{"formula": "CdHgZn6S8", "sg": "P3m1", "xc": "DD-r2SCANH", "calculated lowest direct band-gap energy E_dir [eV]": 2.269}
{"formula": "TiFeTe", "sg": "F-43m, no. 216", "xc": "DFT-HSE06", "calculated lowest direct band-gap energy E_dir [eV]": 2.648}
{"formula": "CaZnOS", "sg": "P6_3mc, no. 186", "case": "under uniaxial strain of -0.75% in the [11-20] direction", "xc": "DFT-HSE06", "calculated E_gap [eV]": 4.1, "expt.": "unstrained CaZnOS (P63mc): band gap 4.27 eV (powder, diffuse reflectance)"}
{"formula": "ScTiMn4", "sg": "F-43m, no. 216", "case": "-3% biaxial strain in (111), no Poisson relaxation", "xc": "DFT-PBEsol", "mean nearest-neighbour (NN) spacing [Å]": 2.452, "shortest bond length from Ti to its first coordination sphere [Å]": 2.717, "longest Ti bond length in the first coordination shell [Å]": 2.913}